Simulation summary

triclinic PbCuAsO₄(010) slab [P1̄] / r²SCAN / surface energy: 0.31 J/m2
hexagonal Y₃In(202̄1) slab [P6₃/mmc] / GGA-PBEsol / work function: 3.43 eV
orthorhombic Ce₂Ta₃O₈Se₂ [Pnnm] / r²SCAN (remark: the magnetic order is undecided) / magnetic moment: 0.00 μB/atom
tetragonal zinc thiogallate (ZnGa₂S₄) [P4̄2m], neutral sulfur vacancy defect, S-rich conditions / r²SCAN / formation energy: 2.99 eV
cubic Mn₂FeCo [F4̄3m] / r²SCAN / formation energy: 0.04 eV/atom
monoclinic K₂(BF₄)F₂ [Cm] / r²SCAN+rVV10 / density: 2.67 g/cm³ / energy above competing phases: 41 meV/atom / cohesive energy: 4.34 eV/atom
CuGeF6 [I4/mmm] / r²SCAN / density: 3.76 g/cm³ / energy above competing phases: 36 meV/atom / cohesive energy: 3.94 eV/atom
orthorhombic Ce₃Pd₆Sb₅ [Pmmn], neutral antimony vacancy defect / r²SCAN / change of the net moment by a vacancy: 0.01 μB
Sc2(CN2)3 [R-3c], interstitial O / r²SCAN / binding energy of one added O atom: -0.53 eV / volume that one added O atom takes up: 4.1 Å³ / change of the cell's net moment with one O atom added: 0.00 μB
Pb8Zr7NbO24 [Pm-3m] / r²SCANh / volume: 14.2 Å³/atom
orthorhombic LiCaAs [Pnma] / r²SCAN / energy of the cheapest swap of two unlike atoms: 1.28 eV
Aurivillius-phase strontium bismuth niobate [Cmc2₁] / an optimally tuned hybrid with spin-orbit coupling / computed band gap: 4.05 eV [measured: band gap 3.43 eV (orthorhombic)]
orthorhombic LaAg(CO₃)₂ [Pmc2₁] / r²SCAN+rVV10 / magnetic moment: 0.00 μB/atom
orthorhombic TiGaSi(151) slab [Cmcm] / RPBE (remark: on (151), next to Si and Ti) / barrier to splitting gaseous N2 in RPBE: 0.54 eV / barrier to splitting adsorbed N2 in RPBE: 1.00 eV / transition-state energy for splitting N2 in RPBE: 0.544 eV / energy of N2's fragments side by side in RPBE: -1.14 eV
monoclinic CrTe₅ [P2/m] / r²SCAN / shear modulus: 14 GPa / Young's modulus: 37 GPa
hexagonal Ni₂In [P6₃/mmc] / r²SCAN / volume: 13.6 Å³/atom [measured: volume 13.56 Å³/atom (diffraction)]